Computed values

- TiSi₃C₄ (Amm2): GFN1-xTB (tight binding) calculated E_gap 0.96 eV
- MoNbW2C2 (Pm): r2SCAN calculated E_gap 0.00 eV
- NiAs-type MgTe (P6₃/mmc), (112̄0) in-plane biaxial strain of -1.5%: GLLB-SC calculated E_gap 2.24 eV [expt.: unstrained MgTe (F-43m): band gap 3.67 eV (2 K)]
- NaSbW₂O₈ (I4̄): r2SCAN0 calculated E_gap 4.22 eV